Simulation summary

At the r2SCANh level, chalcopyrite CuInS2 in I-42d, no. 122 shows a calculated band gap of 1.1 eV. Experiment gives it a band gap of 1.55 eV (chalcopyrite, single crystal, 4.2 K, photoluminescence). According to BEEF-vdW, zircon TbVO4 (remark: 4f levels left out) has a calculated least direct gap of 2.92 eV. At the hybrid DFT (HSE06) level, Sr2Bi2O5 in Pnma, no. 62 shows an energy of formation of -2.0 eV/atom. According to DFT (r2SCAN), hexagonal P4O10 in R3c has a volume of 16 Å³/atom. As measured, it has a volume of 14.48 Å³/atom (diffraction). At the vdW-DF2 level, NaInTe2 in I4/mcm, no. 140 shows an energy of formation of -0.6 eV/atom. At the vdW-DF-cx level, CaSiN2 in Pbca, no. 61 shows an energy of formation of -1.4 eV/atom. According to BEEF-vdW, Tl3AsS4 fangite has a volume of 32 Å³/atom. In experiments on it, the volume is 27.39 Å³/atom (diffraction). According to DFT (r2SCAN), hcp Ru in P63/mmc, no. 194 has a lattice constant a of 2.704 Å and a lattice constant c of 4.261 Å. In the lab, it shows a = 2.7, c = 4.27 Å (hcp, 293 K). At the HSEsol level, scheelite-type CaMoO4 in I41/a, no. 88 shows an electronic permittivity of 3.61. According to PBE0, T′-phase Nd2CuO4 has a volume of 14 Å³/atom. Measurements on it find a volume of 13.53 Å³/atom (diffraction). At the vdW-DF-cx level, Cu6Sn5 in C2/c shows an isotropic shear modulus of 41.2 GPa, an isotropic Young's modulus of 108 GPa, an isotropic Poisson's ratio of 0.305, an elastic constant C11 of 153 GPa, an elastic constant C12 of 62.9 GPa and an elastic constant C13 of 59.3 GPa. In the lab, it shows a shear modulus of 32.68 GPa (293 K, from Young's modulus and Poisson's ratio measured in compression), a Young's modulus of 112.3 GPa (nanoindentation) and a Poisson's ratio of 0.31 (ultrasonic pulse-echo). According to DFT (r2SCAN), wolframite-type MgMoO4 (remark: of the electrons alone, at long wavelengths) has a refractive index of 2.12 and a birefringence of 0.260. Experiment gives MgMoO4 (C2/m) a refractive index of 1.83 (powder, at 589 nm, middle principal value, grain immersion in white light).